Computed values

formula & space group & system & theory & remark & result & observed \\
\hline
Pb4S3Se & #166 & -0.8% uniaxial strain along [0001] & PBE & - & lattice parameter a 4.296 Å; cell length c 41.65 Å; D_calc 7.511 g/cm³; nearest-neighbor distance averaged over all atoms 3.017 Å; d_min(S–first shell) 3.007 Å; maximum distance from S to its first-shell neighbors 3.010 Å & - \\
Zr3HfCN3 & #160 & +0.5% uniaxial strain along [1-100] & PET-OMat-S (machine-learned potential) & - & total energy per atom referenced to zero strain 0.300 meV atom⁻¹; σ (uniaxial, tension positive) 1.617 GPa & - \\
AlOsBa2O6 & #225 & - & r²SCAN & not the ground state & volume per atom 12.4 Å³ per atom & - \\
Zn2CdMgTe4 & #115 & - & MACE-MPA-0 (machine-learned potential) & - & elastic stiffness coefficient c44 20.96 GPa; ν (Hill average) 0.329; longitudinal acoustic velocity (polycrystalline average) 3.466 km s⁻¹; S-wave velocity of the polycrystalline material 1.750 km s⁻¹; Debye temperature from elastic constants 182.7 K & - \\
In2GaAlO6 & P-6m2 & - & PBE & doubtful & orientationally averaged effective hole mass (harmonic average) 1.950 m0 & - \\
SiC & #187 & -1% uniaxial strain along [1-100] & HSE06 & - & calculated band-gap energy 2.58 eV & unstrained SiC (phase not stated): band gap = 2.86 eV (indirect) \\
BiSnCuAu & #156 & -1% biaxial strain in the (11-20) plane & PBE & - & N(E) within ~0.2 eV of EF 0.447 states/eV per atom; Fermi-surface average of vF 7.903 10⁵ m/s; total energy per atom referenced to zero strain 1.368 meV atom⁻¹; ⟨σ∥⟩ (tension positive) -0.922 GPa & - \\
WTaCN & #156 & - & PBEsol & - & frequency of the lowest Γ-point optical mode (negative values denote imaginary frequencies) 163.1 cm^-1 & - \\
TiO2-B & - & +1.5% uniaxial strain along [010] & PBEsol & - & total energy per atom referenced to zero strain 1.914 meV atom⁻¹; σ (uniaxial, tension positive) 3.661 GPa & - \\
Ru2CTe & #31 & +1.6% biaxial strain in the (001) plane & PET-OMAD-S (machine-learned potential) & - & volume per atom 15.3 Å³ per atom & - \\
Al2LuLaO6 & #121 & - & SevenNet-0+D3(BJ) (machine-learned potential) & - & volume per atom 10.3 Å³ per atom & - \\
Li2KAsO4 & #121 & - & PBE+D3(BJ) & - & me* 0.55 m0 & - \\
Ir3Co5 & Cmm2 & - & r2SCAN+rVV10 & - & N(E) within ~0.2 eV of EF 1.081 states/eV per atom; spin polarisation in the vicinity of the Fermi level -45.79 %; maximum site-projected spin moment 2.021 μB & - \\
Ni & Fm-3m & - & r²SCAN & - & elastic stiffness coefficient c12 171.6 GPa; elastic stiffness coefficient c44 142.5 GPa; maximum site-projected spin moment 0.751 μB; ν (Hill average) 0.291; longitudinal acoustic velocity (polycrystalline average) 6.197 km s⁻¹; S-wave velocity of the polycrystalline material 3.365 km s⁻¹ & C12 = 152 GPa (fcc, single crystal), C44 = 124.7 GPa (cubic, single crystal, 298 K), ordered moment = 0.62 μB (for Ni, neutron scattering), Poisson's ratio = 0.31 (fcc), longitudinal speed of sound = 5700 m/s (293 K), transverse speed of sound = 3 km/s (approximate) \\
VInS2Se2 & #156 & - & r2SCAN+rVV10 & - & N(E) within ~0.2 eV of EF 0.411 states/eV per atom; spin polarisation in the vicinity of the Fermi level 17.53 %; maximum site-projected spin moment 1.023 μB & - \\
AlBN2 & #26 & +3% uniaxial strain along [100], other dimensions held & LDA & - & me* 0.67 m0 & - \\
In3AlP3As & P3m1 & -0.75% uniaxial strain along [0001] & HSE06 & - & calculated band-gap energy 1.49 eV & - \\
Cd6S3Se2Te & #8 & +1% uniaxial strain along [100] & LDA & doubtful: the gap is so narrow that the bands may be inverted & orientationally averaged effective hole mass (harmonic average) 0.139 m0 & - \\
AlIn2Sb3 & #119 & - & PBEsol & doubtful: it includes the strain energy of another functional's geometry & E_form -0.07 eV/atom & - \\
SnBaS2 & #14 & - & PBEsol & - & calculated band-gap energy 1.61 eV & band gap = 2.4 eV (monoclinic) \\
NbTiCN & #156 & - & PBEsol & - & basal-plane resistivity scaling figure of merit (ρ0λ) 9.260 10⁻¹⁶ Ω m²; (ρλ)_c 12.55 10⁻¹⁶ Ω m² & - \\
cassiterite (SnO2) & - & - & PBE & doubtful: the gap is so narrow that the bands may be crossed or inverted & calculated direct gap Eg,dir 0.059 eV & band gap = 3.6 eV (bulk) \\
Hg4S3Te & #121 & -1.2% biaxial strain in the (001) plane & PBEsol & - & strain perpendicular to the (001) plane 1.791 % & - \\
Ni5Pt3IrFe3 & #47 & - & MACE-MPA-0 (machine-learned potential) & - & frequency of the lowest Γ-point optical mode (negative values denote imaginary frequencies) 86.34 cm^-1 & - \\
Hf2SrBaO6 & #38 & - & PBE+U & - & calculated band-gap energy 3.68 eV & - \\
B2NP & #156 & -1% uniaxial strain along [1-100] & PBEsol & - & total energy per atom referenced to zero strain 1.276 meV atom⁻¹; σ (uniaxial, tension positive) -4.659 GPa & - \\
Sn5Ge11 & #25 & -0.75% biaxial strain in the (010) plane & GFN1-xTB (tight binding) & - & volume per atom 26.4 Å³ per atom & - \\
Ge9Si & #44 & - & GFN1-xTB (tight binding) & without LO-TO splitting & highest Γ-point phonon frequency 308 cm^-1 & - \\
WVTe4 & - & 2D sheet & LDA & - & N(E) within ~0.2 eV of EF 0.766 states/eV per atom; maximum site-projected spin moment 0.000 μB & - \\
GeSiO4 & #65 & +1% biaxial strain in the (100) plane, other dimensions held & GW (G₀W₀@PBEsol) & - & calculated band-gap energy 4.70 eV & - \\
CdHg3S3Se & Amm2 & - & r²SCAN & - & bulk modulus B 56 GPa & - \\
TaVO5 & P21/m & at 5 GPa & PBEsol & - & calculated direct gap Eg,dir 1.761 eV & - \\